Computed values

(001) HgAg₂GeTe₃S surface (Cm, #8) by r2SCAN (remark: may be polar) => E_surf 0.54 J m-2
Li₂PtF₆ (lithium hexafluoroplatinate(IV)) (P4₂/mnm, #136) by r²SCAN+rVV10 => G 17 GPa, E 47 GPa
Y3Ni (Pnma) by r2SCAN => maximum local magnetic moment 0.08 μ_B, volume magnetization μ0M 0.08 T, energetic preference for ferromagnetism over the lowest-lying alternative ordering 7 meV per magnetic atom
Nb₂Zr₂C₃ (R3̄m, #166) by r2SCAN => density ρ 7.08 g/cm³, E_hull (compound itself excluded from the hull) 19 meV/atom, cohesive energy 7.54 eV atom⁻¹, density of states at the Fermi energy 0.24 per eV per atom
(100) NbZrO₄F surface (P222₁, #17) by r2SCAN => ionization potential 8.60 eV
monoclinic zirconia (P2₁/c, #14) by evGW0 from r²SCAN => evGW0 direct band gap 5.85 eV [measured: smallest direct gap = 5.3 eV (monoclinic, electron energy loss spectroscopy)]
(101̄4) calcite-type gallium borate surface, slab: large by the study of adsorption in HSE06+D4 (starting from r²SCAN's structures) => NH₃ adsorption energy (HSE06+D4) -1.59 eV, H₂O adsorption energy minus NH₃ adsorption energy using HSE06 with Grimme's D4 dispersion correction 0.35 eV
cubic BaZrO3 (Pm-3m), (100) surface by HSE06, as a correction to r²SCAN+rVV10 (remark: from the mean of two faces 1.6 eV apart) => ionization energy (HSE06) 5.44 eV, hybrid-functional (HSE06) electron affinity at the most stable facet 0.73 eV
(010) Cu₂Tl₂GeSe₄ surface (Fmm2, #42) by r²SCAN+rVV10 (remark: about 1.1 eV more on a face of like energy) => electron affinity (semilocal DFT) 3.54 eV, IE (semilocal DFT) 3.77 eV
AlKTe₂ (C2/c, #15) by HSE06+D3 => volume per atom 33.0 Å3/atom
SiPN₃ (P2₁, #4) by HSE06 => calculated minimum direct band gap 5.88 eV
tetragonal zinc diphosphide, start: r²SCAN by G₀W₀@r²SCAN => smallest direct quasiparticle gap from G0W0 on top of r2SCAN 2.39 eV, r2SCAN-based G0W0 direct–fundamental gap difference 0.13 eV [measured: smallest direct gap = 2.46 eV (at an unstated temperature)]
PtCuSn2 (P-3m1), (10-10) surface by r2SCAN => E_surf 0.96 J m-2
K₂WO₄ (potassium tungstate) (I4/mmm, #139) by HSE06 => calculated minimum direct band gap 2.10 eV
BaSeF₆ (R3̄m, #166) by HSE06 => calculated VBM–CBM gap 5.44 eV
(112̄0) Zn₂SrP₂ surface (P3̄m1, #164) by the study of adsorption in HSE06+D4 (starting from r²SCAN's structures) => HSE06-D4 Ead of O 0.16 eV, HSE06-D4 Ead of S -0.99 eV, E_ads(O) − E_ads(S) (HSE06+D4) 1.153 eV
GdWO4Br (P-1) by r²SCAN+U => volume per atom 18.3 Å3/atom
Ag₂GeSeS₂ (Cmc2₁, #36), Co dopant on an Ag site by r²SCAN, against HSE06's band edges => depth of the donor charge transition level from the CBM 0.45 eV, deepest defect transition level, from the nearer of the VBM and CBM 0.45 eV
CrDySe₃ (Pnma, #62) by r²SCAN+rVV10 => E_form -1.49 eV atom⁻¹
TaYB₄ (P6/mmm, #191) by r2SCAN => density ρ 8.39 g/cm³, E_hull (compound itself excluded from the hull) -51 meV/atom, cohesive energy 6.93 eV atom⁻¹, density of states at the Fermi energy 0.15 per eV per atom
Mo₃Ni₂O₈ (P6₃mc, #186) by r²SCAN+U (remark: the magnetic order is undecided) => magnetization M 0.31 μ_B/atom
ordered Hf₀.₅Ti₀.₅N (R3̄m, #166), Si interstitial by r2SCAN => binding energy of a single interstitial Si atom -7.64 eV, effective volume of one added silicon atom 17.7 Å^3, change in the cell's net magnetic moment due to a single silicon interstitial 0.00 μ_B
RhO2 (P42/mnm), (310) surface by r2SCAN => E_surf 1.85 J m-2
(100) Ga₂Ba₃O₆ surface (P2₁/c, #14) by r2SCAN => ionization potential 3.23 eV
GaZnAsS (Pmn2₁, #31) by DD-RSH-CAM with spin-orbit coupling => calculated DD-RSH-CAM minimum direct gap minus fundamental gap 0.03 eV
(0001) IrSc₆O₁₂ surface (R3̄, #148) by HSE06, as a correction to r²SCAN+rVV10 => ionization energy (HSE06) 7.45 eV, hybrid-functional (HSE06) electron affinity at the most stable facet 5.34 eV
(312) Al₄CdSb₄S surface (I4̄, #82) by HSE06, as a correction to r²SCAN+rVV10 => ionization energy (HSE06) 5.26 eV, hybrid-functional (HSE06) electron affinity at the most stable facet 3.41 eV
(11̄1) SnCsTeSe₂ surface (P1̄, #2) by r²SCAN+rVV10 => E_surf 0.25 J m-2
InZn₂CuSe₄ (I4̄, #82) by r²SCAN+rVV10 => G 26 GPa, E 70 GPa
Ti₈Pb₇SiO₃₂ (Fmm2, #42) by HSE06 => E_form -2.00 eV atom⁻¹
BiPd₂Sb (P6̄m2, #187) by r²SCAN+rVV10 => density ρ 10.58 g/cm³, E_hull (compound itself excluded from the hull) 12 meV/atom, cohesive energy 3.92 eV atom⁻¹, density of states at the Fermi energy 0.44 per eV per atom
(101̄0) GaHfPd₂ surface (P6₃/mmc, #194) by r2SCAN => E_surf 1.87 J m-2